{"compound": "V3Ru2Fe2", "space_group": "R-3m", "method": "PBEsol", "formation energy [eV per atom]": -0.16}
{"compound": "Ga4B2P4SbAs", "space_group": "C222", "method": "MACE-MPA-0 (machine-learned potential)", "formation energy [eV per atom]": -0.09}
{"compound": "Na2Pb2S3", "space_group": "C2/m", "method": "MACE-MPA-0 (machine-learned potential)", "formation energy [eV per atom]": -0.77}
{"compound": "Tl3Al2GaSe4Te2", "space_group": "Cm", "method": "r2SCAN+D3(BJ)", "formation energy [eV per atom]": -0.44}
{"compound": "Pt2Co2SiGe", "space_group": "P4mm", "method": "r2SCAN+rVV10", "remark": "doubtful: it includes the strain energy of another functional's geometry", "formation energy [eV per atom]": -0.33}
{"compound": "CoTi2Se4", "space_group": "C2/m", "method": "PBEsol", "formation energy [eV per atom]": -0.98}
{"compound": "Cu4Si", "space_group": "I4/m", "method": "r2SCAN-L", "remark": "doubtful: it includes the strain energy of another functional's geometry", "formation energy [eV per atom]": 0.00}
{"compound": "LiAg3Cd2Ge2Se6Te2", "space_group": "P1", "method": "PBEsol", "formation energy [eV per atom]": -0.32}
{"compound": "Zr4N5", "space_group": "C2/m", "method": "PET-MAD-S 1.6 (machine-learned potential)", "formation energy [eV per atom]": -1.90}
{"compound": "Cs2NbCl4Br2", "space_group": "I4/mmm", "method": "PET-OMat-S (machine-learned potential)", "formation energy [eV per atom]": -1.74}
{"compound": "Zn2HfSiO6", "space_group": "R3", "method": "MACE-MPA-0 (machine-learned potential)", "formation energy [eV per atom]": -2.49}
{"compound": "strontium tungstate (SrWO4)", "space_group": "P2/c", "expt.": "SrWO4 (I41/a): formation enthalpy = -1639 kJ/mol, or -2.832 eV/atom (298 K, Barin's thermochemical tables)", "method": "LDA", "remark": "doubtful: it includes the strain energy of another functional's geometry", "formation energy [eV per atom]": -2.94}
{"compound": "NaSbSeS", "space_group": "P2/m", "method": "LAK", "remark": "doubtful: it includes the strain energy of another functional's geometry", "formation energy [eV per atom]": -0.68}
{"compound": "KSnFBr2", "space_group": "P21/m", "system": "sheet, 1 layer", "method": "r2SCAN+D3(BJ)", "formation energy [eV per atom]": -1.87}
{"compound": "MgSc2Ni", "space_group": "P4/mmm", "method": "r2SCAN", "formation energy [eV per atom]": -0.28}
{"compound": "HgZnS2", "space_group": "I-42d", "method": "vdW-DF-cx", "formation energy [eV per atom]": -0.57}